LDA run on HfSeTe (P3m1) finished: volume = 26 Å3/atom
MACE-MPA-0 (machine-learned potential) run on PbGeSi4N8 (Pm) finished: volume = 12 Å3/atom
HSE06 run on Ta5Mo (P-3m1) finished: calculated energy gap = 0.0 eV
HSE06+D3(BJ) run on ZrNbSn2Te8 (Pm) finished: calculated energy gap = 0.0 eV
r2SCAN run on PbSn5S6 (C2/m) finished: volume = 25 Å3/atom
r2SCAN run on MgHgZnTe3 (Imm2) finished: harmonic average of the effective mass of holes over crystal directions = 0.243 m_0
HSE06 run on NbVCo6 (P-6m2) finished: D(E) averaged from about 0.2 eV below to about 0.2 eV above E_F = 0.456 states/eV per atom
r2SCAN run on RbFeCl3 (Pm-3m), +0.75% uniaxial strain along [001] (remark: doubtful: the cell isn't fully relaxed) finished: D(E) averaged from about 0.4 eV below to about 0.4 eV above E_F = 0.329 states/eV per atom, largest local magnetic moment (spin contribution) = 3.530 μ_B, strain energy = -47.68 meV atom⁻¹, stress along the uniaxial loading direction (positive for tension) = 0.865 GPa [observed: unstrained RbFeCl3 (P63/mmc): ordered moment = 2 μB (for Fe, 1.6 K, neutron powder diffraction)]
r2SCAN run on KScSe2 (P3m1) (remark: doubtful) finished: harmonic average of the effective mass of holes over crystal directions = 0.488 m_0
LDA run on Cd5Zn2S6Se (R3m) finished: harmonic average of the effective mass of holes over crystal directions = 0.296 m_0
HISS run on Mg4Sn3 (Immm), at 2 GPa finished: D(E) averaged from about 0.2 eV below to about 0.2 eV above E_F = 0.294 states/eV per atom
SOGGA run on BaAg2IrF8 (P2/m), +4.5% biaxial strain in the (100) plane finished: D(E) averaged from about 0.4 eV below to about 0.4 eV above E_F = 0.442 states/eV per atom, spin polarisation of the electronic states near the Fermi level = -44.85 %, largest local magnetic moment (spin contribution) = 0.653 μ_B
PBEsol+SOC run on Tm3PbC (Pm-3m) finished: D(E) averaged from about 0.2 eV below to about 0.2 eV above E_F = 4.798 states/eV per atom, largest local magnetic moment (spin contribution) = 1.299 μ_B, maximum absolute local orbital moment = 2.304 μ_B
PBEsol run on HgMoO4 (C2/c) finished: harmonic average of the effective mass of holes over crystal directions = 1.324 m_0
LDA run on Fe2Co5Ni (I4/mmm), -2% uniaxial strain along [001] finished: net magnetic moment μ = 1.5 Bohr magnetons per atom
HISS run on CaTiCl5 (C2/c) finished: volume = 27 Å3/atom
PBEsol+SOC run on Fe2Pd (P-3m1) finished: D(E) averaged from about 0.2 eV below to about 0.2 eV above E_F = 1.163 states/eV per atom, largest local magnetic moment (spin contribution) = 2.907 μ_B, maximum absolute local orbital moment = 0.071 μ_B
PBEsol run on Sn4SSe6Te (P3m1) finished: D(E) averaged from about 0.4 eV below to about 0.4 eV above E_F = 0.166 states/eV per atom
HSEsol run on InScPt2Ga2 (P-3m1) finished: D(E) averaged from about 0.2 eV below to about 0.2 eV above E_F = 0.331 states/eV per atom
OFR2 run on MnCuZn6 (P4/mmm), +3% biaxial strain in the (001) plane, other dimensions held finished: calculated energy gap = 0.0 eV
PBEsol+DMFT run on D022 TaPd3 finished: largest local d moment surviving at long times in the paramagnet = 0.023 μ_B, instantaneous d-shell moment (maximum over sites) = 0.771 μ_B, quasiparticle mass renormalisation = 1.014
r2SCAN run on Lu2Pb2O7 (Fd-3m) finished: formation energy = -2.3 eV per atom
PET-OMat-S (machine-learned potential) run on ZrPt6Ag (P4/mmm) finished: softest optical mode frequency at q = 0 (negative if unstable) = 77.91 cm⁻¹
HISS run on NiPO4 (I41/a), at 6 GPa finished: net magnetic moment μ = 0.5 Bohr magnetons per atom
r2SCANh run on In2Al4As5Bi (P3m1) finished: calculated lowest direct bandgap = 0.733 eV
WC run on ScBr2I (P63/mmc) finished: D(E) averaged from about 0.2 eV below to about 0.2 eV above E_F = 0.760 states/eV per atom
r2SCAN run on ordered In0.8Al0.2P0.6Sb0.2As0.2 (Cc), P1 order with 100% unlike pairs finished: harmonic average of the effective mass of holes over crystal directions = 0.153 m_0, relative energy E_rel (reference: Cm ordering) = 0.420 meV atom⁻¹
LDA run on BaPbAu2As2 (P-3m1) finished: calculated energy gap = 0.0 eV
SevenNet-0 (machine-learned potential) run on BaIrGa2 (Cmcm) (remark: doubtful: it relaxed to a cell whose proportions differ from the given one's by over 8%) finished: bulk modulus B = 62 GPa
r2SCAN run on Fe7Ni3 (C2/m), +1% uniaxial strain along [001] finished: calculated energy gap = 0.0 eV
PBEsol run on NiCo2 (Fd-3m) finished: second-order elastic constant C44 = 93.03 GPa, largest local magnetic moment (spin contribution) = 1.713 μ_B, ν_VRH = 0.329, polycrystalline P-wave velocity = 5.936 km/s, v_t (polycrystal) = 2.996 km/s, elastic Debye temperature θ_D = 449.7 K
r2SCAN+D3(BJ) run on BiSeCl (P21/m) finished: median photon energy of the optical transitions = 4.553 eV